DFT results

GGA-PBEsol predicts that CrTiCN (Cm, No. 8) has a cell length a of 5.062 Å, a length of lattice vector b of 2.991 Å, a length of lattice vector c of 5.044 Å, a density ρ of 5.824 g cm⁻³, a mean nearest-neighbor separation of 2.052 Å and a β angle of the conventional unit cell of 110.0 degrees.
GGA-PBEsol gives MnPtNi₂ (Pmm2, No. 25) (+2% biaxial strain in (001), no Poisson relaxation) a mean nearest-neighbor separation of 2.541 Å, a smallest first-neighbour distance of manganese of 2.534 Å and a largest Mn–ligand distance in the first coordination shell of 2.754 Å.
GFN1-xTB (tight binding) gives WMo₃S₂Se₆ (Cm, No. 8) (under biaxial strain of -4.5% in the (100) plane) (remark: doubtful: it relaxed to a cell whose proportions differ from the given one's by over 8%) a CBM effective mass of 0.62 m₀.
GGA-PBEsol gives GeSi2N4 (Imma) (+0.8% biaxial strain in the (001) plane) a cell volume per atom of 8.9 A^3/atom.
optB88-vdW predicts that MoSTe (R3m, No. 160) (under biaxial strain of -2.4% in the (0001) plane) has a softest optical mode frequency at q = 0 (negative if unstable) of 157.7 1/cm.
WC gives wurtzite GaN (P6₃mc, No. 186) (under biaxial strain of +0.75% in the (0001) plane) a computed E_g (direct) of 1.814 eV. Experiment gives unstrained GaN (wurtzite, P63mc) a band gap of 3.4 eV (at Γ).
r²SCAN predicts that CuAl2-type AgIn₂ (remark: doubtful: the k-mesh, or the interpolation on it, may be too coarse) has a cell length a of 6.855 Å, a length of lattice vector c of 5.743 Å, a smallest first-neighbour distance of silver of 2.872 Å and a largest Ag–ligand distance in the first coordination shell of 2.963 Å. When AgIn2 (I4/mcm) is measured, a = 6.883, c = 5.615 Å (CuAl2 type).
GGA-PBEsol predicts that RbGeBrI₂ (Cm, No. 8) (uniaxially strained by +3.6% along [001]) has a CBM effective mass of 0.26 m₀.
GGA-PBE predicts that cubic perovskite CsSrF₃ (remark: doubtful) has a harmonic mean of the directional hole effective masses of 6.041 m₀.
GGA-PBEsol predicts that KLaNbRuO₆ (F-43m, No. 216) has a cell volume per atom of 12.3 A^3/atom.
DFT-LDA predicts that Cs₂ThF₆ (P-62m, No. 189) has a cell volume per atom of 17.9 A^3/atom.
r²SCAN gives Al4P3As (Cm) a cell volume per atom of 21.0 A^3/atom.
optB88-vdW gives Lu4Ti3O12 (R-3) (remark: doubtful: it includes the strain energy of another functional's geometry) an E_form of -3.65 eV per atom.
GGA-PBEsol gives ordered Cd₀.₅Zn₀.₅Se (P3m1, No. 156) (uniaxially strained by +1.5% along [0001]) a mean ε_trans of -0.498 %.
r²SCAN gives Pd (I4/mmm, No. 139) a cell volume per atom of 15.1 A^3/atom. In experiments on Pd (Fm-3m), the volume is 14.75 Å³/atom (diffraction).
PET-OMat-S (machine-learned potential) gives Zr₃Ge₃N₈ (R-3m, No. 166) a Voigt–Reuss–Hill shear modulus of 64.65 GPa, an E_Hill of 173.0 GPa, an elastic stiffness constant C11 of 267.1 GPa, an elastic stiffness constant C12 of 144.6 GPa, an elastic stiffness constant C13 of 113.4 GPa and an elastic stiffness constant C33 of 321.6 GPa.
r²SCAN predicts that Sc₂GaP₃ (P-6m2, No. 187) has a near-Fermi-level density of states (DOS, window half-width ≈ 0.2 eV) of 0.203 states/eV per atom.
PET-MAD-S 1.6 (machine-learned potential) predicts that SnPbSeTe (Pm, No. 6) (remark: doubtful: it includes the strain energy of another functional's geometry) has an E_form of -0.46 eV per atom.
rev-vdW-DF2 gives GeSb₂Se₄ (I-4m2, No. 119) a cell length a of 5.714 Å, a length of lattice vector c of 11.26 Å, a density ρ of 5.709 g cm⁻³, a mean nearest-neighbor separation of 2.824 Å and a minimum distance from Ge to any other atom of 2.781 Å.
GGA-PBEsol predicts that Pt₉Al₂Ge (P-3m1, No. 164) has a cell volume per atom of 14.7 A^3/atom.
r²SCAN gives Ti₂CuAl (P4/mmm, No. 123) a cell length a of 2.817 Å, a length of lattice vector c of 15.19 Å, a density ρ of 5.130 g cm⁻³, a mean nearest-neighbor separation of 2.731 Å, a smallest first-neighbour distance of copper of 2.679 Å and a largest Cu–ligand distance in the first coordination shell of 2.817 Å.
rSCAN gives ScGa₃O₆ (Cm, No. 8) (remark: doubtful) a harmonic mean of the directional hole effective masses of 1.119 m₀.
GGA-PBE gives Sr₂BiNbS₆ (P4/mmm, No. 123) a density ρ of 4.269 g cm⁻³, a mean nearest-neighbor separation of 2.694 Å, a cell length a of 5.082 Å, a length of lattice vector c of 10.09 Å and an average first-shell bond length around the S site of 2.505 Å.
GGA-PBE gives TaNb3Co8 (R3m) (-1% biaxial strain in the (0001) plane) a cell length a of 4.704 Å, a length of lattice vector c of 23.44 Å, a density ρ of 10.33 g cm⁻³, a mean nearest-neighbor separation of 2.485 Å, a smallest first-neighbour distance of tantalum of 2.748 Å and a largest Ta–ligand distance in the first coordination shell of 2.922 Å.